DFT results

Q: What does GGA-PBE give for zircon-type CeVO4 (+1.6% isotropic strain within the (100) plane)?
A: The V/N is 15.0 Å^3/atom.
Experiment gives unstrained CeVO4 (I41/amd) a volume of 14.83 Å³/atom (diffraction).

Task: estimate the MS2 result for rock-salt CrN in Fm-3m (remark: not the ground state; doubtful).
Answer: V/N 9.1 Å^3/atom
Measurements on it find a volume of 8.92 Å³/atom (diffraction).

Task: estimate the PBE+D3(BJ) result for VAsBr in No. 156 (-2% strain applied along the [1-100] axis).
Answer: V/N 19.2 Å^3/atom

Q: What does rigid-ion Morse (force field) give for Sn2GeSiO8 in Cmm2 (+3% biaxial strain in the (010) plane)?
A: The V/N is 10.8 Å^3/atom.

Task: estimate the r²SCAN result for InGa in No. 39 (+2.4% strain applied along the [001] axis).
Answer: V/N 24.3 Å^3/atom

Q: What does GGA-PBEsol give for SnSiO4 in No. 65 (under an applied pressure of 5 GPa)?
A: The V/N is 9.8 Å^3/atom.

Task: estimate the r²SCAN result for Al2WMo in No. 12.
Answer: V/N 15.2 Å^3/atom

Q: What does EAM (force field) give for NiCo9Al2 in No. 164 (under an applied pressure of 2.5 GPa)?
A: The V/N is 11.6 Å^3/atom.

Q: What does MACE-MPA-0 (machine-learned potential) give for Ga3AlO6 in No. 8 (+1.5% strain applied along the [001] axis)?
A: The V/N is 10.7 Å^3/atom.

Q: What does r²SCAN give for In4NP3 in R3m?
A: The V/N is 23.1 Å^3/atom.

Task: estimate the r²SCAN result for SnGe3 in No. 187 (-2% isotropic strain within the (0001) plane).
Answer: V/N 25.0 Å^3/atom

Q: What does MACE-MPA-0 (machine-learned potential) give for B20 MnGe (+1.5% isotropic strain within the (001) plane)?
A: The V/N is 13.7 Å^3/atom.

Task: estimate the PET-MAD-S 1.6 (machine-learned potential) result for α-quartz SiO2 in No. 154.
Answer: V/N 12.6 Å^3/atom
Measurements on SiO2 (P3221) find a volume of 12.56 Å³/atom (diffraction).

Task: estimate the GGA-PBEsol result for Sn5Ge3 in No. 215.
Answer: V/N 30.2 Å^3/atom

Q: What does GGA-PBEsol give for HfMoO5 in No. 12 (-1.6% strain applied along the [100] axis) (remark: doubtful)?
A: The V/N is 14.2 Å^3/atom.

Task: estimate the PET-OMat-S (machine-learned potential) result for CoNi3Ge2Si2 in No. 25 (-3.6% strain applied along the [010] axis).
Answer: V/N 12.3 Å^3/atom